Simulation summary

GGA-PBEsol gives GeSi3 in P3m1 an average electron effective mass of 0.23 m_0.

PET-OMat-S (machine-learned potential) gives Ti3TaNb2C6 in P-6m2, No. 187 a lowest optical-branch frequency at the BZ center (negative for an imaginary mode) of -198.7 cm⁻¹.

optB88-vdW gives Li2NbBiO6 in R3, No. 146 (remark: doubtful) a hole effective mass (harmonic mean over directions) of 2.094 m_0.

PET-OMat-S+D3(BJ) (machine-learned potential) predicts that ordered Hf0.25Ti0.75O2 in C2/m, No. 12 has a mean atomic volume of 11.0 A^3/atom.

GGA-PBE gives Lu2AlAs3 in P-6m2, No. 187 a mean atomic volume of 22.3 A^3/atom.

GGA-PBE predicts that cubic strontium titanium trioxide in Pm-3m, No. 221 has an average electron effective mass of 0.54 m_0. Measurements on it find an electron mass of 1.5 mₑ (a cyclotron mass, at a low temperature, by quantum oscillations, on electron-doped single crystals).

LDA gives a sheet of NbS2 (+3% uniaxial strain in its plane, at right angles to a shortest lattice vector) a WF of 6.41 eV.

SevenNet-l3i5 (machine-learned potential) predicts that HfTa5N6 in P-31m, No. 162 has a mean atomic volume of 11.0 A^3/atom.

Stillinger-Weber (force field) gives Zn2SeS in P3m1 (-2% uniaxial strain along [11-20]) an E_strain of 2.311 meV/atom and a uniaxial stress (tension positive) of -1.771 GPa.

r²SCAN predicts that HfVO4 in P4/mmm has a density of states within about 0.2 eV of the Fermi energy of 0.135 states/eV per atom, a DOS spin polarization near E_F of 99.83 % and a largest on-site spin moment of 1.105 μ_B.

r²SCAN gives 2H-gallium monoarsenide (+6.75% shear strain between [11-20] and [1-100]) a theoretical band gap of 0.67 eV. Measurements on unstrained GaAs (F-43m) find a band gap of 1.43 eV (bulk).

WC gives BaCd2P2 in P-3m1 a theoretical E_g^dir of 0.596 eV. When it is measured, the band gap is 1.51 eV (extrapolated with Varshni's formula, for 0 K, by photoluminescence).

GGA-PBEsol predicts that CuNi4GaSe8 in F-43m, No. 216 has a lattice constant a of 10.09 angstrom, a calculated density of 6.471 g/cc, an average nearest-neighbor distance ⟨d_NN⟩ of 2.396 angstrom, a d_min(Cu–first shell) of 2.387 angstrom and a longest Cu–neighbour distance in the first coordination sphere of 2.387 angstrom.

PET-OMat-S (machine-learned potential) gives Co4BC in I422, No. 97 a mean atomic volume of 8.5 A^3/atom.

PET-OMAD-S (machine-learned potential) gives YSc2InN4 in Cm, No. 8 a mean atomic volume of 12.3 A^3/atom.

GGA-PBE predicts that Mn4O3S3 in R32, No. 155 (+1.5% biaxial strain in the (0001) plane) has a largest on-site spin moment of 3.955 μ_B, an E_strain of 2.589 meV/atom and an average in-plane stress (tensile positive) of 2.180 GPa.

GGA-PBEsol gives lead(II) zirconate in Pnma, No. 62 a longest Zr–neighbour distance in the first coordination sphere of 2.102 angstrom.

PET-OMAD-S (machine-learned potential) gives ordered Hf0.5Ti0.5O2 in C2/m, No. 12 (-1.6% biaxial strain in the (001) plane) a mean atomic volume of 12.4 A^3/atom.

PET-OMat-S (machine-learned potential) predicts that ordered Ta0.5Nb0.5B in Cc, No. 9 has a Voigt–Reuss–Hill shear modulus of 200.3 GPa, a modulus of elasticity (Hill average) of 481.3 GPa, a maximum zone-centre phonon frequency ω_max of the modelled cell of 630.6 cm⁻¹ and a relative energy vs. Amm2 ordering of 1.109 meV/atom.

GGA-PBEsol gives MgGeAs2 in I-42d a C33 of 67.74 GPa, a C44 of 36.17 GPa, a Poisson's ratio (Voigt–Reuss–Hill average) of 0.311, a polycrystalline longitudinal elastic wave velocity v_l of 4.669 km s⁻¹, a v_t (polycrystal) of 2.443 km s⁻¹ and a Θ_D (elastic) of 279.5 K.

HSE06@PBE gives ordered AlP0.5As0.5 in R3m, No. 160 (-0.5% uniaxial strain along [0001]) a theoretical E_g^dir of 2.997 eV.

PET-OMat-S (machine-learned potential) gives Ba2CuMoSe6 in I4/m a lowest optical-branch frequency at the BZ center (negative for an imaginary mode) of -61.12 cm⁻¹.

GGA-PBEsol predicts that Pb2HfTiO6 in Fm-3m, No. 225 (-2.25% biaxial strain in the (001) plane, other dimensions held) has an average nearest-neighbor distance ⟨d_NN⟩ of 2.101 angstrom, a d_min(Ti–first shell) of 1.905 angstrom and a longest Ti–neighbour distance in the first coordination sphere of 1.957 angstrom.

LDA gives AlVGe2 in R3m, No. 160 a mean Fermi velocity ⟨v_F⟩ of 2.249 10⁵ m/s.